{"compound": "RuAl(110) coating on MgO(001)", "method": "r2SCAN+rVV10", "spacing [Å]": 2.59}
{"compound": "Fm-3m PtSn2(111) on R-3m Ca2AsI(0001)", "method": "r2SCAN+rVV10 with HSE06 band edges", "remark": "this method failed a lab check: a barrier's change between two metals on one substrate", "electron barrier [eV]": 1.18, "hole barrier [eV]": 0.926}
{"compound": "NiSi(001)/Pb3O4(100) junction", "method": "r2SCAN+rVV10", "remark": "this method failed a lab check: work of separation", "work of separation [J/m²]": 2.75}
{"compound": "Ag(001) coating on InTaO4(010)", "method": "r2SCAN+rVV10 with HSE06 band edges", "electron barrier [eV]": 2.09}
{"compound": "interface of In0.125Al0.875As0.875P0.125 with In0.8125Al0.1875As0.125P0.875 (substrate: InP(001))", "method": "HSE06 + spin-orbit coupling", "electron barrier from the first layer into the second [eV]": -0.152, "hole barrier from the first layer into the second [eV]": 0.105, "calculated first layer's gap [eV]": 1.62, "calculated second layer's gap [eV]": 1.57}
{"compound": "Li2O(111) covered by TaB2(10-11)", "method": "r2SCAN+rVV10 with HSE06 band edges", "remark": "this method failed a lab check: a barrier's change between two metals on one substrate", "electron barrier [eV]": 3.30, "hole barrier [eV]": 3.37}
{"compound": "MgMn2O4", "space_group": "I41/amd, no. 141", "method": "r2SCAN+rVV10", "bulk modulus [GPa]": 150, "experimental value": "MgMn2O4 (tetragonal spinel, I41/amd): bulk modulus 156 GPa (high-pressure synchrotron powder XRD)"}
{"compound": "Fm-3m Ag(110) on Pn-3m Cu2O(110), fit 2", "method": "r2SCAN+rVV10", "shortest distance across [Å]": 2.57, "interface dipole [eV]": -0.210}